Simulation summary

HSE06 gives Hg3HfSe2Br6 (space group P21/c) a mean atomic volume of 32 Å³/atom.
EAM (force field) gives rhombohedral Co4Pd (space group R-3m, #166) an elastic stiffness constant C44 of 53.85 GPa, a Poisson's ratio (Hill) of 0.350, a polycrystalline longitudinal elastic wave velocity v_l of 5.218 km s⁻¹, a speed of sound (shear waves, polycrystal) of 2.505 km s⁻¹ and an elastic-constant Debye temperature T_D of 365.5 K.
HSE06+D3 predicts that monoclinic Y2CBrCl (space group Cm, #8) (Cm site ordering) has a mean atomic volume of 23 Å³/atom.
r2SCAN gives tetragonal TiZnCd2 (space group P4/mmm, #123) (same cell size and shape as TiZnIn2) (remark: doubtful: differences from other cells or methods may come from unequal k-meshes, smearings or other settings) a Hill shear modulus of 33.77 GPa, a VRH-averaged elastic modulus E of 87.82 GPa, an elastic stiffness constant C11 of 96.78 GPa, an elastic stiffness constant C12 of 62.33 GPa, an elastic stiffness constant C13 of 61.30 GPa and an elastic stiffness constant C33 of 96.84 GPa.
HSE06+D3(BJ) gives trigonal GaSbSe2Te (space group P3m1, #156) a computed band gap of 0.0 eV.
r2SCAN-L predicts that tetragonal TiFePt2 (space group I4/mmm, #139) has a total magnetic moment per atom of 0.6 μB per atom.
PET-OMat-S (machine-learned potential) predicts that monoclinic Ge4Sn2Te3Se3 (space group C2/m, #12) has a min. optical phonon freq. at Γ (imag. as negative) of -70.05 cm^-1.
r2SCAN gives triclinic NaAgI6 (space group P-1, #2) (under biaxial strain of +0.75% in the (001) plane) a computed band gap of 0.5 eV.
LDA gives CrPt2In (space group P4/mmm) (+2.4% biaxial strain in the (001) plane, other dimensions held) a maximum local spin moment of 3.430 μB.
rVV10 gives triclinic C6H14N4O4Se2 (space group P-1, #2) a mean atomic volume of 11 Å³/atom.
r2SCAN gives Au4B (space group R-3m) (-0.8% biaxial strain in the (0001) plane) an average DOS within approximately ±0.2 eV of the Fermi level of 0.326 states/eV per atom, a strain-induced change in total energy of 0.858 meV per atom and a mean biaxial stress (tension positive) of -0.903 GPa.
LDA predicts that rhombohedral Na3TaSeTe3 (space group R3m, #160) has a computed E_g^dir of 0.753 eV.
PBEsol gives orthorhombic Ga2AlSb3 (space group F222, #22) an average DOS within approximately ±0.2 eV of the Fermi level of 0.371 states/eV per atom.
HSE06 predicts that Nb4Pt3Rh (space group Pmmm) has a computed band gap of 0.0 eV.
r2SCAN gives rhombohedral NaCdI3 (space group R-3, #148) (under biaxial strain of -1% in the (0001) plane) (remark: doubtful) an orientationally averaged effective hole mass (harmonic average) of 0.973 m₀.
PBEsol gives MnCu2Zn (space group P4/mmm) an average DOS within approximately ±0.4 eV of the Fermi level of 0.618 states/eV per atom and a maximum local spin moment of 3.182 μB.
optB88-vdW gives GaIn3N2Sb2 (space group Pm) an average DOS within approximately ±0.2 eV of the Fermi level of 0.278 states/eV per atom.
PBEsol gives tetragonal NaAlSe2 (space group I-42d, #122) (-0.8% [110] uniaxial strain) a mean atomic volume of 26 Å³/atom. Experiment gives unstrained NaAlSe2 (C2/c) a volume of 24.88 Å³/atom (diffraction).
r2SCAN predicts that orthorhombic Y6Rh2Al5SnGe4 (space group Amm2, #38) has a formation energy of -0.9 eV per atom.
r2SCAN predicts that CdO (space group Fm-3m) (-1% biaxial strain in the (001) plane) has a mean atomic volume of 13 Å³/atom. In experiments on unstrained CdO (Fm-3m), the volume is 12.94 Å³/atom (diffraction).
r2SCAN predicts that NaTlZn2P2 (space group P-3m1) has a conduction-band effective mass of 0.34 m₀.
PET-OMat-S (machine-learned potential) predicts that monoclinic LaPd4Al3 (space group C2/m, #12) (under biaxial strain of +2% in the (0001) plane) has a mean atomic volume of 18 Å³/atom.
PBEsol predicts that In5N3As2 (space group R3m) (remark: doubtful) has an average DOS within approximately ±0.2 eV of the Fermi level of 0.137 states/eV per atom.
PBEsol predicts that Ba2FePbN6 (space group P4/mmm) has an average DOS within approximately ±0.2 eV of the Fermi level of 0.523 states/eV per atom, a spin polarization near the Fermi level of -12.05 % and a maximum local spin moment of 1.271 μB.
MACE-MPA-0 (machine-learned potential) predicts that monoclinic Cs4SnO4 (space group C2/m, #12) (remark: doubtful: it relaxed to a cell whose proportions differ from the given one's by over 8%) has a mean atomic volume of 29 Å³/atom. Measurements on Cs4SnO4 (P21/c) find a volume of 25.88 Å³/atom (diffraction).
PBEsol gives rhombohedral Au3VS3Te (space group R3m, #160) an incompressibility of 39 GPa.
r2SCAN gives monoclinic C3Si7 (space group Cm, #8) an a of 11.43 Å, a b-axis lattice constant of 3.298 Å, a c-axis lattice parameter of 8.317 Å, a mass density of 2.844 g/cc, a mean NN distance of 1.993 Å and an angle between the a and c axes of the conventional cell of 119.9 deg.
r2SCAN+rVV10 predicts that trigonal Zr2TiS2Se4 (space group P3m1, #156) has a formation energy of -1.6 eV per atom.
evGW0@r2SCAN predicts that Ga2TeS (space group R3m) has a computed E_g^dir of 1.698 eV.
WC predicts that trigonal NiAgAu2In2 (space group P3m1, #156) has an average DOS within approximately ±0.2 eV of the Fermi level of 0.303 states/eV per atom.
SevenNet-0 (machine-learned potential) gives V6ON5 (space group I4/mmm) a mean atomic volume of 10 Å³/atom.
PBEsol predicts that Mn7Ga (space group I4/mmm) has an elastic stiffness constant C13 of 221.0 GPa, an elastic stiffness constant C33 of 249.9 GPa, an elastic stiffness constant C44 of 154.1 GPa, a maximum local spin moment of 2.336 μB, a Poisson's ratio (Hill) of 0.343 and a polycrystalline longitudinal elastic wave velocity v_l of 6.368 km s⁻¹.